Simulation summary

formula	symmetry	system	theory	remark	result	expt.
PdAuAl2	P4/mmm	-	HSE06	doubtful: it includes the strain energy of another functional's geometry	energy relative to the P-3m1 phase -106.9 meV/atom	-
PdAu2	C2/m	-1.2% uniaxial strain along [010]	r²SCAN	-	cell length a 8.998 angstrom; b 4.023 angstrom; unit-cell parameter c 5.777 angstrom; theoretical density 16.65 g/cm³; ⟨d_NN⟩ 2.835 angstrom; smallest first-neighbour distance of palladium 2.826 angstrom	-
Cd2Zn4STe2Se3	Cm	-	B1WC	-	calculated smallest valence-to-conduction band gap at the same k-point 1.687 eV	-
PtGeO	Pca21	-	MACE-MPA-0 (machine-learned potential)	without LO-TO splitting	top zone-centre optical mode 459 cm^-1	-
Zr5TiGa2C2	Amm2	-	r²SCAN	-	volume 17.3 Å^3/atom	-
Mg3Nb6O11	P-3m1	+1.5% biaxial strain in the (10-10) plane	HSE06	-	volume 11.9 Å^3/atom	unstrained Mg3Nb6O11 (P-3m1): volume 11.80 Å³/atom (diffraction)
InS	Pnnm	+1.5% uniaxial strain along [001]	HSE06	-	conduction-band effective mass 0.47 m_0	unstrained InS (orthorhombic, Pnnm): electron mass 0.4 m_e
TiV3In2B2	P3m1	-	r²SCAN+D3(BJ)	-	calculated E_g 0.00 eV	-
ScBi2Sb	Cmc21	-	MACE-MPA-0 (machine-learned potential)	doubtful: it relaxed to a cell whose proportions differ from the given one's by over 8%	bulk modulus B_0 45 GPa	-
Mg6MnAs2	P-62m	+1.5% uniaxial strain along [0001]	LDA	-	net spin moment 0.38 μB per atom	-
KLa2MnO5	Immm	spins 120° spiral	AM05	-	calculated E_g 0.00 eV	-
Na2La2AsCl5	I4/mmm	-	r²SCAN+D3(BJ)	-	volume 31.3 Å^3/atom	-